Calculated properties

According to LDA, Ga2B2N3As (space group Pmm2) has a volume of 13.5 Å³/atom. According to PET-OMat-S (machine-learned potential), Ga7P3Sb4 (space group R3m) has a volume of 26.0 Å³/atom. At the PBE level, NaNO3 (space group R32) shows a volume of 13.5 Å³/atom. Measurements on NaNO3 (R-3c) find a volume of 12.48 Å³/atom (293 K, diffraction). At the PET-OMat-S (machine-learned potential) level, CuK4P2 (space group R-3m) shows a volume of 34.0 Å³/atom. At the PBE level, Al2PAs (space group R-3m) (+2% biaxial strain in the (0001) plane) shows a volume of 17.8 Å³/atom. At the r2SCAN level, V3MoO8 (space group C2/m) (+1.5% (001) biaxial strain) shows a volume of 10.3 Å³/atom. According to PBE+D3(BJ), Mg3ZnO4 (space group R-3m) has a volume of 9.4 Å³/atom. At the PBE level, GeTiO4 (space group P-421m) shows a volume of 10.2 Å³/atom. According to PBEsol, Ga4NAs3 (space group R3m) has a volume of 20.2 Å³/atom. According to PBEsol+D3, MgBe2As2 (space group P-3m1) has a volume of 15.3 Å³/atom. At the r²SCAN+D3(BJ) level, ReMo3S8 (space group P-6m2) (-1.2% (0001) biaxial strain) shows a volume of 17.5 Å³/atom. According to MACE-MPA-0+D3(BJ) (machine-learned potential), ordered Cd0.5Zn0.5Te (space group Cm) (-3% (001) biaxial strain) has a volume of 30.8 Å³/atom. According to vdW-DF2, MgPbSSe (space group P3m1) (P = 2 GPa) has a volume of 31.4 Å³/atom. According to PBE, AlIn2As3 (space group I-4m2) (-1.2% (110) biaxial strain) has a volume of 27.1 Å³/atom. According to PET-OMat-S (machine-learned potential), CsRbSnI6 (space group F-43m) has a volume of 47.7 Å³/atom. At the MACE-MPA-0 (machine-learned potential) level, D03 triiron aluminide shows a volume of 12.1 Å³/atom. At the SevenNet-0+D3(BJ) (machine-learned potential) level, ordered Ba0.5Sr0.5TiO3 (space group P4/mmm) shows a volume of 12.4 Å³/atom. At the PBE level, titania (TiO2) (space group P6222) shows a volume of 20.1 Å³/atom. In experiments on TiO2 (P42/mnm), the volume is 10.41 Å³/atom (diffraction). According to PBE+U, Ni2BO3F (space group Pnma) has a volume of 9.9 Å³/atom. According to PBEsol, Al2InYO6 (space group R32) has a volume of 10.0 Å³/atom. At the r²SCAN+D3(BJ) level, tetragonal silicon disulfide shows a volume of 21.6 Å³/atom. In experiments on SiS2 (I-42d), the volume is 21.34 Å³/atom (diffraction). According to PBE, Al2O3 (space group R-3) has a volume of 9.2 Å³/atom. Experimentally, Al2O3 (R-3c) has a volume of 8.47 Å³/atom (300 K, diffraction). According to LDA, TaAlCa2O6 (space group I4/m) (-3% [100] uniaxial strain) has a volume of 10.6 Å³/atom. At the SevenNet-l3i5 (machine-learned potential) level, MoV2HfN4 (space group P2/m) (-1.6% (001) biaxial strain) shows a volume of 9.7 Å³/atom.